r2SCAN+SOC gives orthorhombic Ca2PtAu in Amm2, no. 38 an average volume per atom of 24 Å³/atom.
PET-OMat-S (machine-learned potential) predicts that LaPtGe2Si in I4mm has an average volume per atom of 20 Å³/atom.
r2SCAN predicts that orthorhombic Si13C in Imm2, no. 44 (at 10 GPa) has an average volume per atom of 17 Å³/atom.
Measurements on C28H22O2S4 (P21/c) at ambient pressure find a volume of 10.96 Å³/atom (173 K, diffraction). r2SCAN+D3(BJ)-ATM gives C28H22O2S4 in P21/c (at 4 GPa) an average volume per atom of 9 Å³/atom.
PBEsol predicts that monoclinic Hg2Be2S3Te in Cm, no. 8 has an average volume per atom of 21 Å³/atom.
HSE06 predicts that tetragonal Nb2V2Si4As3P in I4mm, no. 107 has an average volume per atom of 15 Å³/atom.
PBEsol gives Ca3Ga3Sn2VO14 in P321 an average volume per atom of 13 Å³/atom.
PBEsol predicts that trigonal CaSn2Te3 in P-3m1, no. 164 (-2% biaxial strain in the (0001) plane) has an average volume per atom of 31 Å³/atom.
HISS+SOC predicts that In8As7Sb in P-4m2 has an average volume per atom of 29 Å³/atom.
SG4 predicts that hexagonal BaHgIn in P6_3/mmc, no. 194 has an average volume per atom of 31 Å³/atom.
PET-MAD-S 1.6 (machine-learned potential) gives tetragonal La3Ni2N6 in I4/mmm, no. 139 (remark: not the ground state) an average volume per atom of 14 Å³/atom.
r2SCAN gives orthorhombic Ti3VRu2Si4 in Amm2, no. 38 (+3% uniaxial strain along [010]) an average volume per atom of 15 Å³/atom.
When unstrained URh2Si2 (I4/mmm) is measured, the volume is 16.10 Å³/atom (diffraction). SevenNet-l3i5 (machine-learned potential) predicts that tetragonal URh2Si2 in I4/mmm, no. 139 (+2.4% biaxial strain in the (110) plane) has an average volume per atom of 17 Å³/atom.
PET-OMAD-S (machine-learned potential) predicts that tetragonal Nb7Cu in I4/mmm, no. 139 has an average volume per atom of 17 Å³/atom.
rev-vdW-DF2 predicts that trigonal Ga7AlTeSe7 in P3m1, no. 156 has an average volume per atom of 26 Å³/atom.
SevenNet-0 (machine-learned potential) predicts that monoclinic Ca2ScRuO6 in C2/m, no. 12 has an average volume per atom of 12 Å³/atom.